First-principles data

GeSi2O6 (C222), +1% uniaxial strain along [010] by PBE => volume 15 Å³/atom
zinc blende GaN by BLYP => volume 12 Å³/atom; vs measured: GaN (P63mc): volume = 11.52 Å³/atom (diffraction)
ordered Ga0.5Sc0.5N (P3m1, No. 156) by PBEsol => volume 13 Å³/atom
Y6PbSn (P4/mmm, No. 123) by PBE => volume 29 Å³/atom